## Ni
DFT-PBE results
elastic modulus C12: 159.2 GPa
elastic modulus C44: 132.6 GPa
maximum atom-resolved spin moment: 0.714 Bohr magnetons
νH: 0.290
longitudinal sound velocity vl (polycrystalline): 6.074 km s⁻¹
isotropic aggregate VS: 3.301 km s⁻¹
experimental value: C12 = 147.3 GPa (cubic, single crystal, 298 K), C44 = 124.2 GPa (fcc), ordered moment = 0.62 μB (for Ni, neutron scattering), Poisson's ratio = 0.31 (polycrystal, 295 K), longitudinal speed of sound = 5.63 km/s (293 K, isotropic solid), transverse speed of sound = 2.989 km/s (polycrystal, ultrasonic)